Calculated properties

Formula  Symmetry  System  Theory  Remark  Result  experimental value
Ti3Co2Cu  P4/mmm  +1.5% biaxial strain in the (001) plane  PET-OMat-S (machine-learned potential)  -  energy relative to the unstrained cell 2.360 meV/atom; mean in-plane stress, positive in tension 1.855 GPa  -
K₂Tl₃InBr₆  No. 5  -  rev-vdW-DF2  doubtful: it includes the strain energy of another functional's geometry  energy of mixing from KTl2Br3 and KIn2Br3 in the Immm structure 0.049 meV/atom  -
YGaCO  No. 166  -  PBEsol  -  volume 13.4 Å³ per atom  -
Mg₃N₂  No. 167  -1% axial strain in the [0001] direction  TASK  -  calculated band gap 2.75 eV  unstrained Mg3N2 (anti-bixbyite, Ia-3): band gap 2.8 eV
Sr₂CrNbO₆  No. 12  +2% axial strain in the [010] direction  CAM-B3LYP  not the ground state  calculated band gap 6.59 eV  unstrained Sr2CrNbO6 (Fm-3m): band gap 2.36 eV (diffuse reflectance)
MgCdSSe  No. 25  biaxial ε∥ = +0.8%, (010) plane  r2SCAN  -  energy relative to the unstrained cell 0.792 meV/atom; mean in-plane stress, positive in tension 0.693 GPa  -
InAl₄Sb₃As₂  No. 160  at the lattice parameters of GaAl₄Sb₃As₂  optB88-vdW  -  calculated smallest direct gap 0.565 eV  -
Zr₄TiNb₃Ge₄  No. 121  -  r2SCAN  -  density of states within about 0.4 eV of the Fermi level 0.516 states/eV per atom  -
ordered Hf₂In₀.₅Ga₀.₅  No. 12  -  r2SCAN  doubtful: it relaxed to a cell whose proportions differ from the given one's by over 8%  volume 20.8 Å³ per atom  -
Ag₂HgGeSe₄  No. 82  -  MS1  -  volume 26.7 Å³ per atom  -
SrCu  R-3m  -  SevenNet-l3i5 (machine-learned potential)  -  volume 31.4 Å³ per atom  -
TiPtS2Se2  C2/m  -  r²SCAN+rVV10  -  formation energy -0.87 eV per atom  -
Zr₄TiGa  No. 123  -  PBEsol  without LO-TO splitting  highest zone-center phonon frequency 226 cm⁻¹  -
LiAuTe  No. 186  -  PBEsol  -  density 8.472 g/cm³; mean distance to the nearest neighbour 2.752 Å; lattice constant a 4.495 Å; lattice constant c 7.426 Å; mean distance from the Li site to its 12 nearest neighbours 3.221 Å  -
Pb₅SnS₂Te₄  No. 6  -3.6% biaxial (100) strain at constant perpendicular cell length  PET-OMAD-S (machine-learned potential)  without LO-TO splitting  highest zone-center phonon frequency 199 cm⁻¹  -
HfTiZr₆Pd₄  No. 107  -  optB86b-vdW  -  calculated band gap 0.00 eV  -